Zn4Li4As3P in P-43m; SCAN; volume 16.6 Å³/atom
Li2Ag2Cl3Br in R3m, (11-20) surface, 5.7 Å film; DFT (PBEsol); surface energy 0.29 J/m2
V3Hf(100) surface in Cmmm, 9.2 Å thin film; DFT (PBE); work function 3.29 eV
GaS in R3m, ultrathin sheet, 3 ML; HSE06@PBE; ionization energy 6.24 eV; vs lab value: GaS (P63/mmc): ionisation energy = 6.5 eV (ultraviolet photoemission in ultrahigh vacuum)
Hf2SSe2Te in P3m1, Te-site Sb, 1 out of 4; r2SCAN+D3(BJ); lattice constant a 3.735 Å; lattice constant c 12.65 Å; mean distance from the doped site to its 3 nearest neighbours 2.927 Å; change in volume per atom -0.704 %
PbF4 in I4/mmm, ultrathin sheet, 1-layer-thick film; PBE+D3; mean electron mass 1.05 m_e
SnBa2As2 in Cmc21; PET-MAD-S 1.6 (machine-learned potential); bulk modulus 35 GPa
WRbCs3SeO6 in P3; DFT-LDA; volume 23.3 Å³/atom
SnVH in P-6m2; DFT (PBEsol); elastic Debye temperature 435.6 K
AlAg(11-20) surface in P-6m2, 6.0 Å thin film; PBE+D3(BJ); calculated band gap 0.00 eV
Zn2MgCd3S4Se2 in P3m1; DFT (PBEsol); calculated band gap 1.29 eV
ordered Sc0.8In0.2N in R-3m, neutral N vacancy defect (site 2 of 3), 30-atom cell, μi = μi(pure element); PET-MAD-S 1.6 (machine-learned potential); defect formation energy 2.48 eV
rocksalt InN(001) surface in Fm-3m, 7.1 Å thin film; DFT (PBE); surface energy 0.75 J/m2
Cu3Sn in Pmmn; r2SCAN+rVV10; density of states within about 0.4 eV of the Fermi level 0.262 states/eV per atom
Al3InSb2As2 in C2, Sb-site S, 1 out of 8; r2SCAN meta-GGA; calculated widest gap near the Fermi level 0.992 eV; calculated gap between filled and empty levels 0.000 eV
Si2CGe(11-20) surface in P3m1, 3.5 Å thin film; DFT (PBE); electron affinity 4.44 eV
CdZnS2 in R3m; HSE03; calculated smallest direct gap 2.173 eV
monoclinic KO3Cl(010) surface, 5.6 Å thin film; HSE06@PBE; calculated smallest direct gap 7.054 eV; vs lab value: bulk KO3Cl (P21/m): band gap = 8.0 eV (reflection and photoemission yield spectra)
AlScY2O6 in R-3; MACE-MPA-0 (machine-learned potential); energy of formation -3.51 eV/atom
ZrO2(100) surface in P42/nmc, 9.0 Å thin film; PBE0@PBE; ionization energy 6.65 eV
ordered Sb2S1.5Se1.5 in Pmn21; PBE0@PBE; calculated smallest direct gap 2.295 eV; vs lab value: Sb2S1.5Se1.5 (alloy, Pnma): band gap = 1.33 eV (nanostructure, optical absorption)
α-B, neutral B self-interstitial, 48-atom cell, μi = μi(pure element); rev-vdW-DF2 (remark: doubtful: it includes the strain energy of another functional's geometry); defect formation energy 4.88 eV
TaW in Cmmm, (010) surface, 4.6 Å film; WC (remark: doubtful: it includes the strain energy of another functional's geometry); surface energy 2.97 J/m2
TiZrHfSiO8 in I-4m2; MACE-MPA-0 (machine-learned potential); shear modulus (Hill average) 68.69 GPa; Young's modulus (Hill average) 184.8 GPa; elastic constant C11 338.5 GPa; elastic constant C12 75.35 GPa; elastic constant C13 140.1 GPa; elastic constant C33 432.2 GPa
RuB2 in Pmmn, B-site P, 1 out of 16; DFT (PBE); density of states within about 0.4 eV of the Fermi level 0.289 states/eV per atom
NiCoV2Si2 in P-4m2, neutral Co vacancy defect, cell size N_atoms = 24; DFT (PBE); net spin moment of the cell 0.000 μB; largest spin moment on one atom 0.000 μB
W6Re in C2/m; r2SCAN meta-GGA; lattice constant a 18.15 Å; lattice constant b 4.466 Å; lattice constant c 2.734 Å; β of the conventional cell 95.75 °
GaP in P3m1, Ga-site Pb, 1 out of 18; PBE0; calculated gap between filled and empty levels 0.980 eV; largest spin moment on one atom 0.095 μB
AlScIn2N4(010) surface in Cm, 3.4 Å thin film; DFT (PBE); electron affinity 3.30 eV
GeTiO4(100) surface in Cmmm, 13.0 Å thin film; DFT-LDA; ionization energy 7.92 eV
ScInO3 in C2/m; CHGNet 0.3.0+D3(BJ) (machine-learned potential); volume 12.8 Å³/atom
GeSe2(110) surface in I-42d, 6.4 Å thin film; DFT-LDA; electron affinity 4.50 eV